Simulation summary

crystal; symmetry; case; method; remark; result; experiment
Sn3C2Ge; I-4m2, tetragonal; -; PET-MAD-S 1.6 (machine-learned potential); without LO-TO splitting; ω_max(Γ) 576 cm-1; -
Li2CoVF7; Imma, orthorhombic; -; DFT (r2SCAN); -; magnetic moment per atom 0.09 μ_B/atom; -
ScAlO3; R32; -; DFT (PBEsol); doubtful; hole effective mass mh* harmonically averaged over directions 1.764 mₑ; -
YGaAl2N4; Pmmm; -; AM05; doubtful: it includes the strain energy of another functional's geometry; formation energy per atom -1.01 eV per atom; -
Pb2HfZrO6; P4mm, tetragonal; +1% biaxial strain in the (100) plane; PET-OMat-S (machine-learned potential); -; atomic volume 14.9 A^3/atom; -
Ti3VO8; C222, orthorhombic; -2% uniaxial strain along [100]; PET-OMat-S (machine-learned potential); -; atomic volume 11.6 A^3/atom; -
Ta3Nb2N5; Amm2; -1% biaxial strain in the (001) plane; DFT (r2SCAN); -; atomic volume 10.7 A^3/atom; -
PbSi2C2Sn; P3m1, trigonal; -; rev-vdW-DF2; -; DOS within ~0.2 eV of EF 0.303 states/eV per atom; -
TiSi; Cmmm, orthorhombic; -1.2% biaxial strain in the (100) plane; DFT (PBE); -; "DOS within ~0.2 eV of EF 0.558 states/eV per atom; strain energy 2.532 meV/atom; average in-plane stress (tensile positive) -2.300 GPa"; -
Ti3SiO8; C2/m, monoclinic; -; DFT (PBE); -; "ρ 4.136 g/cm3; average nearest-neighbor distance 1.870 angstrom; cell parameter a 9.048 angstrom; b lattice parameter 5.834 angstrom; c 4.559 angstrom; conventional unit cell angle β 90.12 deg"; -
fluorite-type LuH2; Fm-3m, cubic; +0.75% biaxial strain in the (110) plane; DFT (PBEsol); -; lowest Γ-point phonon frequency excluding acoustic modes (imaginary reported as negative) 971.9 cm-1; -
Cu3Rh; R-3m; -; DFT-LDA; doubtful: it includes the strain energy of another functional's geometry; formation energy per atom 0.11 eV per atom; -
Hf2NS; Pmm2, orthorhombic; -; MS2; -; atomic volume 14.3 A^3/atom; -
CaTiNP; R3m, rhombohedral; -; DFT-LDA; -; theoretical energy band gap 0.00 eV; -
KTiPCl; R3m, rhombohedral; -; DFT (PBEsol); -; formation energy per atom -1.00 eV per atom; -
Mg2GeSiN4; I-4; at 5 GPa; DFT (PBEsol); -; static dielectric constant ε0 8.8; -
LuBiAl2O6; P4/mmm; -; HSE06@PBE; -; theoretical Eg (direct) 4.686 eV; -
ScBiO3; R3c; -; hybrid DFT (HSE06); -; theoretical Eg (direct) 4.362 eV; -
neighborite (NaMgF3); -; -; SevenNet-l3i5 (machine-learned potential); -; atomic volume 11.7 A^3/atom; volume = 11.28 Å³/atom (diffraction)
ZrNiAl; P-62m, hexagonal; -3% biaxial strain in the (0001) plane; DFT (PBEsol); -; "DOS within ~0.2 eV of EF 0.683 states/eV per atom; average in-plane stress (tensile positive) -1.094 GPa"; -
ScMnCo; Imma, orthorhombic; +3.38% shear strain between [010] and [001]; DFT (PBE); not the ground state; theoretical energy band gap 0.00 eV; -
LaTaO4; Cmmm; -; hybrid DFT (HSE06); -; theoretical energy band gap 3.88 eV; -
Zr3WRu2Si3; Amm2, orthorhombic; +0.5% biaxial strain in the (100) plane; DFT (PBEsol); -; "DOS within ~0.2 eV of EF 0.370 states/eV per atom; strain energy 0.575 meV/atom; average in-plane stress (tensile positive) 1.492 GPa"; -
In2GaSb3; I-4m2; -; DFT (PBE); without LO-TO splitting; ω_max(Γ) 192 cm-1; -
Sn2ZrTiO6; R3m, rhombohedral; -; DFT (PBE); -; electron effective mass 1.42 mₑ; -
InGaAl2P4; R3m; -3% biaxial strain in the (0001) plane; DFT (PBE); -; "strain energy 21.87 meV/atom; average in-plane stress (tensile positive) -5.444 GPa"; -
TaRe; Cmmm, orthorhombic; -; DFT (PBE); -; atomic volume 16.3 A^3/atom; -
In2GaAlO6; Cm, monoclinic; -; r2SCAN+rVV10; doubtful: it includes the strain energy of another functional's geometry; formation energy per atom -2.21 eV per atom; -
ZnInGaTe4; C2, monoclinic; +3% biaxial strain in the (001) plane; PET-OMat-S (machine-learned potential); -; atomic volume 35.0 A^3/atom; -
Ni9Al2Ge; P4/mmm, tetragonal; +1.5% biaxial strain in the (100) plane; DFT (PBEsol); -; atomic volume 11.0 A^3/atom; -
LaNbO4; P-4m2, tetragonal; -; DFT (PBE); doubtful; electron effective mass 0.68 mₑ; -
Mg2ZnO3; C2/m, monoclinic; -3% biaxial strain in the (010) plane; DFT (PBE); -; electron effective mass 0.31 mₑ; -